Computed values

We ran PBE on B2 RuNb (remark: doubtful: the cell is unstable against strain in DFT) and found that its elastic constant C11 is 155.1 GPa, its elastic constant C12 is 269.7 GPa and its elastic constant C44 is 65.23 GPa.
We ran LDA on Li3Ag3PAs in P3m1 and found that its calculated band gap is 0.00 eV.
We ran HSE06@PBE on beta-trisilicon tetranitride (+2% biaxial strain in the (10-10) plane, other dimensions held) and found that its calculated band gap is 5.45 eV. As measured, unstrained Si3N4 (amorphous) has a band gap of 5.0 eV (stoichiometric).
When layered Li2MnO3 in C2/m is calculated with RPBE (remark: not the ground state), the largest spin moment on one atom is 2.657 μB. When it is measured, the ordered moment is 2.29 μB (for Mn, roughly, at 10 K, by neutron diffraction, on a single crystal).
When lanthanum hexaboride in Pm-3m is calculated with PBEsol (remark: without LO-TO splitting), the highest zone-center phonon is 1292 cm-1. In the lab, LaB6 (Pm-3m) shows a highest zone-centre phonon of 1258 cm⁻¹ (A1g, highest Raman-active mode, Raman scattering).
We ran PBE+D3 on Ba2HgZnO4 in P4/mmm and found that its volume is 18.9 Å³/atom.
We ran PBEsol on LiAgCuS2 in C2/m and found that its mean distance from the S site to its 6 nearest neighbours is 2.445 Å.
We ran PBEsol on a freestanding sheet of tungsten(IV) selenide (on the lattice of WS2) and found that its electron affinity is 3.57 eV.
When Ni4GeSi3 in Pm (-0.75% uniaxial strain along [001]) is calculated with r2SCAN+rVV10, the density of states within about 0.2 eV of the Fermi level is 0.244 states/eV per atom.
We ran PBEsol on PtCu in Pm-3m and found that its volume is 13.2 Å³/atom.
We ran PET-OMAD-S+D3(BJ) (machine-learned potential) on Mo4S3Se4Te in Pm (+0.5% uniaxial strain along [010]) and found that its volume is 18.3 Å³/atom.
When CoTi2O4 in Fd-3m is calculated with r2SCAN, the density is 4.799 g/cm³, the mean distance to the nearest neighbour is 1.983 Å, the lattice constant a is 8.459 Å and the mean distance from the Ti site to its 6 nearest neighbours is 2.044 Å.
When Sr2RuNbO6 in C2/m is calculated with PBE, the density of states within about 0.2 eV of the Fermi level is 0.315 states/eV per atom, the spin polarisation near the Fermi level is -82.25 % and the largest spin moment on one atom is 0.796 μB.
When W2Ag in P-3m1 is calculated with LDA, the volume is 15.5 Å³/atom.
When FePtNi in P3m1 is calculated with PET-OMat-S (machine-learned potential), the bulk modulus is 194 GPa.
We ran optB88-vdW on Sn3SiO8 in R-3 (+1% biaxial strain in the (0001) plane) and found that its hole mass (harmonic mean over directions) is 2.308 m_e, its energy relative to the unstrained cell is 3.093 meV/atom and its mean in-plane stress, positive in tension is 4.469 GPa.
When VTa2NbO8 in Cmm2 is calculated with PBEsol, the density of states within about 0.4 eV of the Fermi level is 0.406 states/eV per atom, the spin polarisation near the Fermi level is 28.85 % and the largest spin moment on one atom is 1.977 μB.
We ran PET-OMat-S (machine-learned potential) on Fe3Co4Ni2Ge3 in P-3m1 and found that its shear modulus (Hill average) is 27.02 GPa, its Young's modulus (Hill average) is 76.72 GPa, its elastic constant C11 is 247.1 GPa, its elastic constant C12 is 128.6 GPa, its elastic constant C13 is 100.8 GPa and its elastic constant C33 is 281.6 GPa.
When potassium hexafluorobismuthate(V) in P4_2/mcm (at 2 GPa) is calculated with WC, the calculated band gap is 2.34 eV.
We ran PET-OMat-S (machine-learned potential) on Ti4Co5Ni in P4/mmm (+1% biaxial strain in the (110) plane) and found that its volume is 12.9 Å³/atom.
When ScMn4Al8 in I4/mmm is calculated with PBEsol, the lattice constant a is 8.636 Å, the lattice constant c is 4.873 Å, the density is 4.391 g/cm³, the mean distance to the nearest neighbour is 2.540 Å, the shortest distance from Al to its first shell of neighbours is 2.497 Å and the longest distance from Al to its first shell of neighbours is 3.143 Å. When ScMn4Al8 (I4/mmm) is measured, a = 8.773, c = 5.063 Å (diffraction).
When HfZrW2Mo2 in Imm2 is calculated with PET-MAD-S 1.6 (machine-learned potential), the volume is 18.2 Å³/atom.
We ran SevenNet-l3i5 (machine-learned potential) on Cd2ZnSSe2 in I-4m2 and found that its elastic constant C44 is 23.29 GPa, its Poisson's ratio (Hill average) is 0.352, its longitudinal speed of sound in a polycrystal is 3.812 km/s, its transverse speed of sound in a polycrystal is 1.821 km/s and its elastic Debye temperature is 204.4 K.
When Ca3CrN3 in P6_3/m (at 5 GPa) is calculated with r2SCAN, the magnetic moment is 0.14 μB/atom.